Calculated properties

| compound | space group | case | method | remark | refraction index | linear birefringence | experiment |
|---|---|---|---|---|---|---|---|
| orthorhombic perovskite neodymium scandate | - | at the r2SCAN+D4 geometry | r2SCAN | of the electrons alone, at long wavelengths | 2.13 | 0.0552 | NdScO3 (Pnma): refractive index 2.15 (film, ellipsometry at 400 nm) |
| scheelite-type strontium tungstate | - | - | r2SCANh | of the electrons alone, at long wavelengths | 1.80 | 0.00792 | refractive index 1.8853 (scheelite, single crystal, at 589.3 nm, along c, minimum deviation prism) |
| ferroelectric lithium niobate | - | - | r2SCANh | of the electrons alone, at long wavelengths | 2.15 | 0.0614 | refractive index 2.3 (single crystal, birefringent), size of the birefringence 0.0919 (single crystal, at 600 nm) |
| wurtzite aluminum nitride | P63mc | structure from r2SCAN relaxation | r2SCAN with independent particles and HSE06's gap, at long wavelengths | - | 1.99 | 0.0367 | refractive index 2.15 (at 413.3 nm) |
| wolframite-type MnMoO4 | P2/c | - | PBE0 | of the electrons alone, at long wavelengths | 2.26 | 0.215 | MnMoO4 (C2/m): refractive index 2.11 (mean index, strongly birefringent) |
| cubic barium fluoride | Fm-3m | - | HSEsol | of the electrons alone, at long wavelengths | 1.50 | 0.000 | refractive index 1.475 (at 589 nm, 298 K) |
| X2-Y2SiO5 | C2/c | on the r2SCAN structure | r2SCAN with independent particles and r2SCAN's gap, at long wavelengths | - | 1.83 | 0.0262 | refractive index 1.8 (at 420 nm, at emission peak wavelength) |
| SmAlO3 | Pnma | - | r2SCAN0 | of the electrons alone, at long wavelengths | 1.94 | 0.0322 | - |
| trirutile-type magnesium tantalate | - | - | B3LYP | of the electrons alone, at long wavelengths | 2.10 | 0.0962 | refractive index 2.07 (in the basal plane, direct focusing in a polarizing microscope) |
| bismuth oxyselenide | I4/mmm | structure from r2SCAN relaxation | r2SCAN with independent particles and r2SCAN's gap | at long wavelengths | 3.30 | 0.362 | - |
| CoNb2O6 | Pbcn | - | PBE+U | of the electrons alone, at long wavelengths | 2.40 | 0.143 | - |
| Ag6Mo10O33 | P-1 | - | r2SCAN0 | of the electrons alone, at long wavelengths | 2.02 | 0.125 | - |